{"compound": "MgZnSn4O10", "space_group": "Amm2", "method": "SevenNet-0 (machine-learned potential)", "remark": "without LO-TO splitting", "maximum zone-center phonon frequency (no LO-TO splitting) [cm^-1]": 699}
{"compound": "rhombohedral MgCdSnGeO6", "space_group": "R3", "system": "biaxial ε∥ = -3%, (0001) plane", "method": "r²SCAN", "volume [Å³ per atom]": 10.6}
{"compound": "trigonal HfTiVN3", "space_group": "P-3m1", "system": "P-3m1 configuration, 0% heteroatomic pairs", "method": "SevenNet-l3i5 (machine-learned potential)", "volume [Å³ per atom]": 10.1}
{"compound": "orthorhombic cobalt aluminide (CoAl)", "space_group": "Pmm2", "system": "under uniaxial strain of -2.25% in the [001] direction", "method": "EAM (force field)", "remark": "doubtful: it relaxed to a cell whose proportions differ from the given one's by over 8%", "strain-induced change in total energy [meV/atom]": 2.172, "stress along the uniaxial loading direction (positive for tension) [GPa]": -2.575}
{"compound": "orthorhombic Ru2Rh", "space_group": "Cmcm", "system": "under uniaxial strain of -0.8% in the [100] direction", "method": "PET-OMat-S (machine-learned potential)", "strain-induced change in total energy [meV/atom]": 1.155, "stress along the uniaxial loading direction (positive for tension) [GPa]": -3.393}
{"compound": "monoclinic Sn4S5Se3", "space_group": "Cm", "system": "under uniaxial strain of +0.8% in the [100] direction", "method": "HSE06@PBE", "calculated bandgap [eV]": 1.19, "expt.": "unstrained SnS1.25Se0.75 (alloy, P-3m1): optical gap = 1.71 eV (300 K, piezoreflectance)"}
{"compound": "orthorhombic Cu2AlGaO4", "space_group": "Imm2", "system": "biaxial ε∥ = +0.5%, (001) plane", "method": "r²SCAN", "volume [Å³ per atom]": 10.5}
{"compound": "Ga4Te2SeS", "system": "sheet", "method": "LDA", "remark": "doubtful", "conduction band minimum below the vacuum level [eV]": 4.19}
{"compound": "cubic cobalt (Co)", "space_group": "Im-3m", "method": "GGA-PBEsol", "net magnetic moment μ [μ_B/atom]": 1.70, "expt.": "saturation moment per atom = 1.41 μB (bcc)"}
{"compound": "rhombohedral SrAl2SnO6", "space_group": "R3", "method": "MACE-MPA-0 (machine-learned potential)", "E_form [eV atom⁻¹]": -2.65}
{"compound": "A-type yttria", "space_group": "P-3m1", "method": "PET-OMat-S+D3(BJ) (machine-learned potential)", "volume [Å³ per atom]": 13.5, "expt.": "Y2O3 (Ia-3): volume = 15.07 Å³/atom (298 K, diffraction)"}
{"compound": "GaAlAs2", "space_group": "Pmn21", "method": "GFN1-xTB (tight binding)", "volume [Å³ per atom]": 22.8}
{"compound": "trigonal Cu2GaInO4", "space_group": "P-3m1", "method": "AM05", "remark": "doubtful", "directional harmonic mean hole mass ⟨1/mh*⟩⁻¹ [m₀]": 3.175}
{"compound": "NaHF2", "space_group": "R-3m", "system": "-1.2% uniaxial strain along [0001]", "method": "r²SCAN", "volume [Å³ per atom]": 11.4, "expt.": "unstrained NaHF2 (R-3m): volume = 11.98 Å³/atom (diffraction)"}
{"compound": "bcc iron", "system": "at a pressure of 2 GPa", "method": "GGA-PBE", "elastic stiffness c12 [GPa]": 161.5, "elastic stiffness c44 [GPa]": 105.6, "largest atomic spin magnetic moment [μ_B]": 2.166, "isotropic Poisson ratio (VRH)": 0.313, "longitudinal sound velocity vl (polycrystalline) [km/s]": 6.270, "transverse acoustic velocity vT in polycrystalline form [km/s]": 3.273, "expt.": "Fe (Im-3m) at ambient pressure: C12 = 135 GPa (single crystal, 293 K), C44 = 121.9 GPa (extrapolated to 0 K, ultrasonic), ordered moment = 2.2 μB (for Fe, neutron scattering), Poisson's ratio = 0.29 (polycrystal, 295 K), longitudinal speed of sound = 5960 m/s; Fe (α, Im-3m) at ambient pressure: transverse speed of sound = 3.24 km/s (298 K)"}
{"compound": "tetragonal Fe2Ni", "space_group": "I4/mmm", "method": "PW91", "net magnetic moment μ [μ_B/atom]": 1.97}